Computed values

| crystal | symmetry | case | method | result | observed |
|---|---|---|---|---|---|
| Li2 O6 Pb1 Te1 | R3 | element: Te | r2SCAN meta-GGA | Vzz(Te) -0.15 10²¹ V/m²; Te quadrupolar asymmetry parameter ηQ 0.00 | - |
| Mo1 O5 Te1 | P21 | no spin | r2SCAN+rVV10 | density 4.92 g cm⁻³; cohesive energy (E_coh) 4.91 eV per atom | - |
| marcasite-type ruthenium ditelluride | Pnnm | temperature: 300, grain: 50 | Boltzmann equation in PET-MAD, on a structure that the potential relaxed and DFT didn't | isotropic average of the lattice thermal conductivity κl at room temperature from MLP-based BTE calculations 19.21 W/m-K; highest principal lattice thermal conductivity at room temperature from the Peierls–Boltzmann equation with a machine-learned force field 21.79 W/m-K; κL along the lowest-κ direction at room temperature (MLIP, BTE) 17.76 W/m-K; MLIP-based Boltzmann-transport lattice thermal conductivity anisotropy (highest/lowest direction) at room temperature 1.23; average isotopically pure lattice thermal conductivity at room temperature (BTE, machine-learning potential) 21.44 W/m-K; phonon ⟨Γ/ω⟩ at room temperature (MLIP, BTE) 0.3 % | - |
| Ga1 O2 Tl1 | Ima2 | - | r2SCAN meta-GGA | E_form -1.6 eV per atom | - |
| YScO3 | Pnma | - | HSE06 hybrid DFT | calculated direct gap Eg^dir 6.33 eV | - |
| K1 Te2 Y3 Zn4 | R3m | - | r2SCAN meta-GGA | volume 26 Å^3/atom | - |
| Bi3 I9 La2 Te3 | Cm | - | HSE06+D3 | volume 39 Å^3/atom | - |
| Pt1 Rb2 Te2 | Immm | - | r2SCAN meta-GGA | high-frequency dielectric constant 6.17 | - |
| Ba1 Ca2 Cu6 Zn9 | P6/mmm | - | r2SCAN meta-GGA | density 6.50 g cm⁻³; cohesive energy (E_coh) 2.57 eV per atom; density of states at the Fermi level 0.443 per eV per atom | - |
| La4 Si3 | I-43d | - | r2SCAN meta-GGA | E_form -0.8 eV per atom | - |
| pyrochlore lutetium stannate | - | - | r2SCAN meta-GGA | volume 12 Å^3/atom | - |
| Cu2 Si1 Sr1 | R-3m | - | phonons alone in r2SCAN, at 300 K | electron λ_mfp (300 K, r2SCAN) 11.8 nm | - |
| NaHSe (sodium hydroselenide) | R3m | - | HSE06 hybrid DFT | calculated band gap 3.5 eV | - |
| Na1 S2 Sc1 | I41/amd | - | r2SCAN meta-GGA | volume 20 Å^3/atom | - |
| Fe3 Rh2 Sn1 | P-3m1 | - | r2SCAN+rVV10 | density 9.74 g cm⁻³; energy relative to competing phases 61 meV per atom; cohesive energy (E_coh) 5.19 eV per atom; density of states at the Fermi level 0.25 per eV per atom | - |
| O13 Re2 S2 | Pbcm | - | r2SCAN+rVV10 | lowest optical phonon frequency at Γ -8 cm⁻¹; highest Γ-point phonon frequency including LO–TO splitting 1425 cm⁻¹; smallest principal static dielectric constant 4.71 | - |
| C3N3Cl3 (trichlorotriazine) | C2/c | - | HSE06+D3 | E_form 0.0 eV per atom | - |
| Hg2 Y1 | P6/mmm | - | r2SCAN+rVV10 | E_form -0.5 eV per atom | - |
| Ca2 Li1 Sb1 Te4 | I4/mmm | - | rev-vdW-DF2 | E_form -1.1 eV per atom | - |
| LiBO2 (lithium metaborate) | Pna21 | - | DFT (PBEsol) | volume 7 Å^3/atom | LiBO2 (P21/c): volume = 9.26 Å³/atom (diffraction) |
| Al5 La2 Sc4 | I4/mmm | - | r2SCAN meta-GGA | net spin moment 0.0 μB per atom | - |
| Al2 Pt2 Sr1 | I4/mmm | wavelength: 633, thickness: 10 | DFT (PBEsol) | chroma C* 22; flat-surface solar absorptance 31 %; luminous transmittance in daylight (10 nm film) 39 %; hyperbolic bandwidth 0.00 eV; difference in %R between polarizations (λ = 633 nm) 8 points | - |
| As1 Lu1 S1 Th1 | R3m | - | r2SCAN meta-GGA | density 9.21 g cm⁻³; energy relative to competing phases 56 meV per atom; cohesive energy (E_coh) 5.85 eV per atom; density of states at the Fermi level 0.50 per eV per atom | - |
| LaZnAsTe | R3m | - | r2SCAN meta-GGA | high-frequency dielectric constant 12.13 | - |